Computed values

In the lab, unstrained YNbO4 (C2/c) shows a volume of 12.22 Å³/atom (diffraction). According to MACE-MPA-0 (machine-learned potential), YNbO4 in I-4m2 (+2.4% biaxial strain in the (100) plane) has a volume of 16 Å³ per atom. According to DFT-PBEsol, monoclinic ordered GaP0.6As0.4 in No. 8 has a hole mass (harmonic mean over directions) of 0.157 m_e. At the DFT-PBEsol level, orthorhombic Ir1 Si1 Ti1 in No. 62 (+2.4% uniaxial strain along [010]) shows a volume of 14 Å³ per atom. At the PET-OMAD-S (machine-learned potential) level, monoclinic Cd5 Pb3 Te8 in No. 8 (remark: without LO-TO splitting) shows a highest zone-center phonon of 166 cm⁻¹. According to DFT-HSE06, a sheet of WHfS4 (on the lattice of WMoS4) (remark: doubtful: this k-mesh is coarse for a metal) has a work function of 6.2 eV. At the DFT (LDA) level, calcite-type GaBO3 (-1.5% biaxial strain in the (0001) plane) shows a calculated smallest direct gap of 3.867 eV. At the DFT-PBE level, trigonal C3 Si2 Zr1 in No. 156 (remark: doubtful: the gap is so narrow that the bands may be crossed or inverted) shows a calculated band gap of 0.1 eV. At the MACE-MPA-0 (machine-learned potential) level, trigonal Se1 Te2 Zn3 in No. 156 shows a bulk modulus of 47 GPa. At the DFT-r2SCAN level, orthorhombic Ge2 Pb1 Sn1 in No. 25 (+3% shear strain between [010] and [100]) shows a density of states within about 0.2 eV of the Fermi level of 0.147 states/eV per atom, an energy relative to the unstrained cell of 1.523 meV/atom and a shear stress of 0.534 GPa. When C (Fd-3m) is measured, the band gap is 5.47 eV (diamond II). At the DFT-r2SCAN level, C in Fd-3m shows a calculated band gap of 4.3 eV. Measurements on NbRu (Pm-3m) find a volume of 16.14 Å³/atom (diffraction). At the AM05 level, B2 NbRu in Pm-3m shows a volume of 15 Å³ per atom. According to DFT-PBE, cubic Sr1 Tl1 in No. 221 (on the lattice of SrCd) has a mean distance to the nearest neighbour of 3.521 Å and a mean distance from the Tl site to its 8 nearest neighbours of 3.521 Å. At the MACE-MPA-0 (machine-learned potential) level, rhombohedral ordered Sn0.1Si0.4Ge0.5 in No. 160 (-1% biaxial strain in the (0001) plane) shows a volume of 23 Å³ per atom. According to GW (G0W0@PBE), cubic ordered Si0.875Ge0.125 in No. 215 has a calculated band gap of 0.9 eV. According to HSE06@PBE, trigonal Cd1 Mg1 O3 Zn1 in No. 156 has a calculated smallest direct gap of 1.638 eV. At the DFT-r2SCAN level, monoclinic Hf1 N2 Nb1 in No. 12 shows a formation energy of -1.7 eV per atom.